{"formula": "Sr(NO3)2", "sg": "Pa-3", "xc": "r2SCANh", "ΔH_f [eV/atom]": -1.2, "experiment": "formation enthalpy = -975.9 kJ/mol (298 K)"}
{"formula": "Na2ZnGe2S6", "sg": "Cc", "xc": "r2SCAN-L", "ΔH_f [eV/atom]": -0.8}
{"formula": "Pb2NbO2(SeO3)2Cl", "sg": "P21", "xc": "HSE06, corrected for spin-orbit coupling", "ΔH_f [eV/atom]": -1.4}
{"formula": "CsSmCdSe3", "sg": "Cmcm", "xc": "B3LYP", "ΔH_f [eV/atom]": -1.6}
{"formula": "cubic perovskite KNiF3", "xc": "r2SCAN+rVV10", "ΔH_f [eV/atom]": -2.7}
{"formula": "Mn3O4", "sg": "I41/amd", "xc": "PBE", "ΔH_f [eV/atom]": -1.6, "experiment": "formation enthalpy = -1378.8 kJ/mol (298 K)"}
{"formula": "cubic perovskite CaTiO3", "xc": "optB86b-vdW", "ΔH_f [eV/atom]": -3.3, "experiment": "CaTiO3 (Pnma): formation enthalpy = -1660.6 kJ/mol, or -3.4422 eV/atom (298 K)"}
{"formula": "half-Heusler TiPtSn", "sg": "F-43m", "xc": "AM05", "ΔH_f [eV/atom]": -0.8}
{"formula": "LiBa4Ga5Se12", "sg": "P-421c", "xc": "rVV10", "ΔH_f [eV/atom]": -1.2}
{"formula": "KOH", "sg": "P21/c", "xc": "LDA", "ΔH_f [eV/atom]": -1.6, "experiment": "KOH (P21/m): formation enthalpy = -424.7 kJ/mol (298 K)"}
{"formula": "Rb5Li6B11O22", "sg": "C2", "xc": "BLYP", "ΔH_f [eV/atom]": -2.5}
{"formula": "LaCu2", "sg": "P6/mmm", "xc": "RPBE", "ΔH_f [eV/atom]": -0.2}
{"formula": "rutile IrO2", "xc": "vdW-DF3-opt2", "ΔH_f [eV/atom]": -1.0, "experiment": "formation enthalpy = -241.5 kJ/mol (298 K)"}
{"formula": "MgB4", "sg": "Pnma", "xc": "LDA", "ΔH_f [eV/atom]": -0.1, "experiment": "formation enthalpy = -73.67 kJ/mol (calorimetry)"}
{"formula": "RuGa2", "sg": "Fddd", "xc": "PBE", "ΔH_f [eV/atom]": -0.4, "experiment": "formation enthalpy = -0.425 eV per atom (give or take 0.017, by direct synthesis calorimetry)"}
{"formula": "tetragonal ZnF2", "xc": "r²SCAN", "ΔH_f [eV/atom]": -2.6, "experiment": "formation enthalpy = -764.4 kJ/mol (298 K, fluorine bomb calorimetry)"}
{"formula": "vacancy-ordered double perovskite Cs2TeI6", "xc": "AM05", "ΔH_f [eV/atom]": -0.8}
{"formula": "AgCd2GaS4", "sg": "Pmn21", "xc": "HSE06+D3", "ΔH_f [eV/atom]": -0.7}
{"formula": "delta-Er2S3", "sg": "P21/m", "xc": "LAK", "ΔH_f [eV/atom]": -2.4}
{"formula": "cubic NaClO3", "xc": "PET-OMat (a learned potential that was trained on PBE), at its own relaxed structure and not DFT's", "ΔH_f [eV/atom]": -0.7, "experiment": "formation enthalpy = -365.77 kJ/mol (298 K)"}
{"formula": "BiCuOSe", "sg": "P4/nmm", "xc": "r2SCAN0", "ΔH_f [eV/atom]": -0.8}
{"formula": "IrGe", "sg": "Pnma", "xc": "vdW-DF-cx", "ΔH_f [eV/atom]": -0.3, "experiment": "formation enthalpy = -66.21 kJ/mol (direct synthesis calorimetry)"}
{"formula": "Heusler Rh2CuSn", "sg": "Fm-3m", "xc": "optB88-vdW", "ΔH_f [eV/atom]": -0.3}
{"formula": "ottemannite Sn2S3", "xc": "B3LYP", "remark": "it relaxed far from the starting structure", "ΔH_f [eV/atom]": -0.4, "experiment": "formation enthalpy = -254.5 kJ/mol (powder, 298 K, Knudsen effusion mass loss)"}
{"formula": "Cs2HfF6", "sg": "P-3m1", "xc": "HSE06+D3", "ΔH_f [eV/atom]": -3.6}
{"formula": "pyrochlore La2Hf2O7", "sg": "Fd-3m", "xc": "r2SCANh", "ΔH_f [eV/atom]": -3.9}
{"formula": "MgCu2-type LaAl2", "xc": "r2SCAN+D4", "ΔH_f [eV/atom]": -0.5, "experiment": "formation enthalpy = -150.62 kJ/mol, or -0.52037 eV/atom (298 K)"}
{"formula": "scheelite-type SrMoO4", "xc": "revPBE+D3", "ΔH_f [eV/atom]": -2.5, "experiment": "formation enthalpy = -1561.1 kJ/mol (298 K)"}
{"formula": "rock-salt YSb", "sg": "Fm-3m", "xc": "SCAN", "ΔH_f [eV/atom]": -1.3, "experiment": "formation enthalpy = -1.08 eV/atom (NaCl type)"}
{"formula": "K3Ta2AsS11", "sg": "Cc", "xc": "PBE", "ΔH_f [eV/atom]": -0.8}
{"formula": "CdCl2-type NiCl2", "xc": "vdW-DF3-opt2", "ΔH_f [eV/atom]": -0.8, "experiment": "formation enthalpy = -305.33 kJ/mol (298.15 K)"}
{"formula": "SrMg3SiN4", "sg": "I41/a", "xc": "PBE+D3", "ΔH_f [eV/atom]": -1.1}